| formula | space group | system | theory | remark | result | experiment |
|---|---|---|---|---|---|---|
| Mo2Ag2Cu | I4mm | +6.75% shear strain between [100] and [001] | SevenNet-l3i5 (machine-learned potential) | - | strain energy E_s 18.83 meV/atom; shear stress component 5.789 GPa | - |
| SrZn2Ge2 | I4/mmm | at 1 GPa | BLYP | - | mean density of states in a window of roughly ±0.2 eV centred on E_F 0.247 states/eV per atom | - |
| rhombohedral B4 Mn1 Ta1 | R3m | +2% biaxial strain in the (0001) plane, other dimensions held | DFT-PBEsol | - | theoretical E_gap 0.0 eV | - |
| Ge1 In1 Sb1 Te4 | - | 2D form | hybrid DFT (HSE06) | doubtful | conduction band minimum below the vacuum level 4.8 eV | - |
| hexagonal Cr1 Si2 | P6_422 | - | revPBE | - | harmonic mean of the directional hole effective masses 1.092 m0 | hole mass 3.2 m_e (C40, density-of-states) |
| trigonal Mg4 O9 Sb2 | P-3c1 | - | DFT (r2SCAN) | doubtful: it includes the strain energy of another functional's geometry | formation energy -2.4 eV/atom | - |
| In2GaSb3 | Imm2 | -0.8% uniaxial strain along [010] | DFT-PBEsol | - | volume 32 Å³/atom | - |
| rhombohedral ordered In0.5Ga0.5P0.5As0.5 | R3m | -2% biaxial strain in the (0001) plane | PET-OMat-S (machine-learned potential) | - | volume 24 Å³/atom | - |
| purple plague (AuAl2) | Fm-3m | - | DFT-PBEsol | - | volume 18 Å³/atom | volume 18.00 Å³/atom (diffraction) |
| Fe3GaBi | R-3m | - | PET-OMat-S (machine-learned potential) | - | C44 43.36 GPa | - |
| TiWSi4 | Amm2 | - | vdW-DF-cx | - | formation energy -0.3 eV/atom | - |
| La5Pb3Br | P63/mcm | - | DFT-PBEsol | - | C33 72.90 GPa; C44 30.49 GPa; VRH Poisson's ratio 0.260; longitudinal wave speed c_L in a polycrystal 3.398 km/s; transverse acoustic velocity v_T in polycrystalline form 1.934 km/s; θ_D from elastic constants 203.9 K | - |